Q: What does MACE-MPA-0 (machine-learned potential) give for antiperovskite La3InN [Pm-3m] (-2% biaxial strain in the (001) plane) (remark: without LO-TO splitting)?
A: The highest zone-center phonon frequency is 206 cm-1.

Task: estimate the r2SCAN result for Cd2TeSe [Cm, monoclinic].
Answer: shortest distance from Cd to its first shell of neighbours 2.662 Å and longest distance from Cd to its first shell of neighbours 2.832 Å

Q: What does PBEsol give for GST124 [R-3m, rhombohedral] (-0.75% uniaxial deformation along [1-100])?
A: The volume is 28.8 Å³/atom.

Measurements on PbSnO3 (Fd-3m) at ambient pressure find a volume of 15.39 Å³/atom (diffraction).
Task: estimate the PET-OMat-S (machine-learned potential) result for cubic perovskite lead metastannate (at 4 GPa, starting from Pmmm).
Answer: volume 13.7 Å³/atom

Task: estimate the PBE result for IrAgCdSn [P21, monoclinic] ((100) biaxial strain, ε = -0.8%).
Answer: density of states within about 0.2 eV of the Fermi level 0.255 states/eV per atom, energy relative to the unstrained cell 1.288 meV/atom and mean in-plane stress, positive in tension -1.191 GPa

Q: What does PBE give for VOTe [Cmmm, orthorhombic] (same cell size and shape as TaOTe)?
A: The net magnetic moment is 0.46 μB/atom.

Task: estimate the HSE06@PBE result for Lu2GaAlO6 [Cm, monoclinic].
Answer: calculated band gap 5.48 eV

Q: What does HSE06 give for Hf3ZrS5Se3 [Pm, monoclinic] (+4.5% uniaxial deformation along [100])?
A: The calculated band gap is 1.22 eV.